Computed values

At the HSE06+D3(BJ) level, P8Se3S (P1) shows a volume of 21 Å³/atom.
According to r²SCAN, In2Al5As4P3 (R3m) has a volume of 23 Å³/atom.
According to PBEsol, RbKPb2S3 (Cm) has a volume of 33 Å³/atom.
According to r2SCAN+D3(BJ), AgInGeSe4 (I-4) has a volume of 26 Å³/atom.
At the HSE06 level, MgWN2 (P63mc) shows a volume of 11 Å³/atom.
At the HSE06 level, C40 tantalum disilicide (P6422) shows a volume of 14 Å³/atom. When it is measured, the volume is 14.47 Å³/atom (diffraction).
At the r²SCAN level, Sn7C (Pmm2) shows a volume of 30 Å³/atom.
At the r2SCAN+SOC level, In3GaAs3Sb (R3m) shows a volume of 29 Å³/atom.
At the WC level, Ba2ScBiO6 (Fm-3m) shows a volume of 15 Å³/atom.
According to r²SCAN, Mo3N (P6322) has a volume of 13 Å³/atom.
According to PBEsol, Ta3Ru (Fm-3m) has a volume of 16 Å³/atom.
According to r²SCAN, In2GaAl3Sb6 (P31m) has a volume of 31 Å³/atom.
At the r²SCAN level, HfTa2N (P4/nmm) (at 4 GPa) shows a volume of 15 Å³/atom.
At the PBEsol level, WTaCu2 (P-6m2) shows a volume of 14 Å³/atom.
At the LDA level, W2TaMo3 (P4mm) shows a volume of 15 Å³/atom.
At the r²SCAN level, CaGeSe2 (R-3m) shows a volume of 25 Å³/atom.
At the MACE-MPA-0 (machine-learned potential) level, KLiPdO2 (C2/m) shows a volume of 17 Å³/atom.
According to PBEsol, AgGaCl3Br (P1) (+1% uniaxial strain along [100]) has a volume of 30 Å³/atom.
At the HISS level, Ba3Mn2O5 (Immm) (remark: not the ground state) shows a volume of 16 Å³/atom.
At the r²SCAN level, BaAuO2 (C2/m) shows a volume of 23 Å³/atom.
At the PBEsol level, SrCaAu2 (Amm2) shows a volume of 26 Å³/atom.
According to PBEsol, Sr2CdO3 (P-3m1) has a volume of 15 Å³/atom.
At the PBEsol level, CaAuCu4 (F-43m) shows a volume of 15 Å³/atom.
According to HSE06, MgPbSSe (C2/m) has a volume of 23 Å³/atom.
At the PBEsol level, PdPt3Ni4Ge2Si2 (I4mm) shows a volume of 13 Å³/atom.
According to optB88-vdW, BaCaAs2 (P-6m2) (+1% uniaxial strain along [1-100]) has a volume of 32 Å³/atom.
According to rSCAN, fluorite-type lutetium dihydride (Fm-3m) has a volume of 10 Å³/atom. Experimentally, it has a volume of 10.62 Å³/atom (diffraction).
According to LDA, BaZnNiGa (R3m) has a volume of 21 Å³/atom.
At the AM05 level, YTiPt (P4/nmm) shows a volume of 21 Å³/atom.
According to HSE06, LiSe (P-1) has a volume of 21 Å³/atom.
According to r²SCAN, CaF2-type nickel disilicide has a volume of 13 Å³/atom. Experiment gives NiSi2 (Fm-3m) a volume of 13.17 Å³/atom (diffraction).
At the HSE06 level, RbCa2Cl5 (Immm) shows a volume of 28 Å³/atom.